HgWO4 (C2/c): calculated and measured properties

### Formation energy
| source | value | notes |
|---|---|---|
| DFT (PBEsol) | -1.593 eV/atom | calculated |
| r²SCAN+U | -1.649 eV/atom | calculated |
| the RPA on formation and cohesion (on r²SCAN's orbitals) | -1.64 eV/atom | calculated |
| r²SCAN+D3(BJ) | -1.712 eV/atom | calculated |
| DFT (PBE) | -1.553 eV/atom | calculated |
| r²SCANh | -1.68 eV/atom | calculated |
| r²SCAN+rVV10 | -1.74 eV/atom | calculated |
| r²SCAN+D4 | -1.73 eV/atom | calculated |
| r2SCAN meta-GGA | -1.705 eV/atom | calculated |
| HSE06 hybrid DFT | -1.54 eV/atom | calculated |
| measured | -937 kJ/mol, or -1.62 eV/atom | formation enthalpy, 298 K |

### Bulk modulus
| source | value | notes |
|---|---|---|
| r²SCAN+rVV10 | 91 GPa | calculated |
| r2SCAN meta-GGA | 80 GPa | calculated |
| r²SCAN+U | 81 GPa | calculated |
| measured | 72.7 GPa | powder, high-pressure X-ray diffraction to 16 GPa |